Q: What does PET-MAD-S 1.6 (machine-learned potential) give for high-temperature clinoenstatite (magnesium metasilicate) ((001) biaxial strain, ε = +3%)?
A: The average volume per atom is 11 Å3/atom.
As measured, unstrained MgSiO3 (Pbca) has a volume of 10.40 Å³/atom (diffraction).

Q: What does PBE give for cubic CoPt in Pm-3m, #221?
A: The N(E) within ~0.2 eV of E_F is 1.626 states/eV per atom, the mean Fermi velocity ⟨v_F⟩ is 2.424 10⁵ m/s, the spin polarisation near the Fermi level is -82.56 % and the highest spin moment of any atom is 1.926 Bohr magnetons.
In the lab, CoPt (P4/mmm) shows an ordered moment of 1.7 μB (powder, for Co, neutron diffraction).

Q: What does MACE-MPA-0 (machine-learned potential) give for rhombohedral NaCu4Bi2 in R-3m, #166 (remark: doubtful: it relaxed to a cell whose proportions differ from the given one's by over 8%)?
A: The average volume per atom is 22 Å3/atom.

Q: What does GW (G₀W₀@PBE) give for cubic Cs2AgAlF6 in Fm-3m, #225?
A: The theoretical minimum direct band gap is 6.852 eV.